Calculated properties

[vdW-DF3-opt2] Fe2P-type Pd2Si: net magnetic moment = 0.00 μB/atom
[AM05] Pb2MnO4 (space group P-421c): spin moment of Mn = 2.31 μB
[r2SCAN0] cubic Laves phase LaPt2: volume = 19.7 Å³/atom; vs experiment: volume = 19.43 Å³/atom (diffraction)
[AM05] sulvanite Cu3NbS4 (space group P-43m): volume = 20.2 Å³/atom; vs experiment: volume = 20.80 Å³/atom (294 K, diffraction)
[DFT (r2SCAN)] LaSbS2Br2 (space group P2_1/c): volume = 29.6 Å³/atom; vs experiment: volume = 28.48 Å³/atom (diffraction)
[r2SCAN+rVV10] SrMn2As2 (space group P-3m1): spin moment of Mn = 4.05 μB; vs experiment: ordered moment = 3.6 μB (for Mn, give or take 0.2, at 5 K, by neutron diffraction, on a single crystal)
[DFT (r2SCAN)] Bi2Ge3O9 (space group P6_3/m): lattice constant a = 7.001 Å, lattice constant c = 9.904 Å; vs experiment: a = 7.006, c = 9.786 Å (diffraction)
[hybrid DFT (HSE06)] seligmannite PbCuAsS3: calculated band gap = 1.79 eV; vs experiment: band gap = 1.33 eV (295 K)
[DFT (r2SCAN)] cubic Laves phase GdIr2: net magnetic moment = 2.35 μB/atom; vs experiment: saturation moment per atom = 2.28 μB (cubic Laves)
[vdW-DF3-opt2] NdGaO3 (space group Pnma): formation energy = -2.85 eV/atom
[MS2] Heusler Co2TiAl (space group Fm-3m) (remark: in its own antiferromagnetic order): net magnetic moment = 0.00 μB/atom; vs experiment: saturation moment per atom = 0.177 μB (at 4.2 or 5 K)
[DFT (PBEsol)] L12 FePd3: formation energy = -0.08 eV/atom; vs experiment: formation enthalpy = -63.99 kJ/mol (high-temperature direct synthesis calorimetry)
[r2SCAN0] ThRh3 (space group Pm-3m): formation energy = -0.97 eV/atom; vs experiment: formation enthalpy = -241 kJ/mol (high-temperature direct synthesis calorimetry)
[r2SCANh] delafossite CuAlO2 (space group R-3m): volume = 9.8 Å³/atom; vs experiment: volume = 10.04 Å³/atom (diffraction)
[DFT (r2SCAN)] WAl4 (space group Cm): net magnetic moment = 0.00 μB/atom
[revPBE+D3] fcc Ca: bulk modulus = 18 GPa; vs experiment: bulk modulus = 17.6 GPa
[r2SCAN+rVV10, corrected for spin-orbit coupling] Tl2Te3 (space group Cc): formation energy = -0.13 eV/atom; vs experiment: Tl2Te3 (C2/c): formation enthalpy = -90.2 kJ/mol, or -0.187 eV per atom (at 298 K, by electromotive force measurements)
[BLYP] 211 MAX phase Nb2AlC: volume = 15.2 Å³/atom
[MS2] Bi2WO6 (space group Pca21): lattice constant a = 5.462 Å, lattice constant b = 16.514 Å, lattice constant c = 5.471 Å; vs experiment: a = 5.434, b = 16.426, c = 5.456 Å (powder XRD, on the paper's own axes)
[DFT (PBE)] Ag (space group Fm-3m): volume = 17.9 Å³/atom; vs experiment: volume = 16.87 Å³/atom (diffraction)
[r2SCAN0] BaEr2ZnO5 (space group Pnma) (remark: of the electrons alone, at long wavelengths): refractive index = 1.95, birefringence = 0.0125
[HSEsol] CeNi2Al3 (space group P6/mmm): formation energy = -0.67 eV/atom
[PBE0] Ba3Sr2Ti5O15 (space group C2/m), at the r²SCAN equilibrium geometry: calculated least direct gap = 4.13 eV; vs experiment: Ba0.6Sr0.4TiO3 (alloy, Pm-3m): smallest direct gap = 3.55 eV (film, optical transmission)
[G₀W₀@HSE06] AuTeI (space group P21/c), on the r2SCAN+rVV10 structure: calculated band gap = 1.66 eV; vs experiment: optical gap = 0.9 eV (approximate value, spectral reflectance)
[MS2] Li2B4O7 (space group I4_1cd): isotropic shear modulus = 46.0 GPa, isotropic Young's modulus = 101 GPa, isotropic Poisson's ratio = 0.0966, elastic constant C11 = 133 GPa, elastic constant C12 = 0.8 GPa, elastic constant C13 = 24.8 GPa; vs experiment: C11 = 135 GPa (single crystal, constant electric field), C12 = 1.5 GPa (tetragonal), C13 = 32 GPa (single crystal, 298 K, plate resonance)
[revPBE] hcp Y (space group P6_3/mmc): longitudinal speed of sound = 4.10 km/s, transverse speed of sound = 2.43 km/s, Debye temperature = 247 K; vs experiment: longitudinal speed of sound = 4280 m/s, or 4.28 km/s (α), transverse speed of sound = 2.38 km/s (293 K), Debye temperature = 256 K (calorimetric)
[PBE+D3] RhSi (space group P2_1/c): formation energy = -0.90 eV/atom; vs experiment: RhSi (P213): formation enthalpy = -122.17 kJ/mol
[vdW-DF3-opt2] orthorhombic perovskite CaZrO3: lattice constant a = 5.769 Å, lattice constant b = 8.002 Å, lattice constant c = 5.567 Å; vs experiment: a = 5.761, b = 8.021, c = 5.594 Å (on the paper's own axes)
[PET-OMat, Reuss's bound at 300 K, on a structure that the potential relaxed and DFT didn't] MAX-phase V2GeC: bulk modulus = 166 GPa; vs experiment: bulk modulus = 165 GPa (MAX phase)
[revPBE] NaCl-type NaBr: lattice constant a = 6.174 Å; vs experiment: a = 5.97 Å (rock-salt, 298 K)
[DFT (r2SCAN)] 1T-HfTe2 (space group P-3m1): lattice constant a = 4.003 Å, lattice constant c = 6.999 Å; vs experiment: a = 3.95, c = 6.66 Å (hexagonal)
[hybrid DFT (HSE06)] K2Mo2O7 (space group P-1): electronic permittivity = 2.90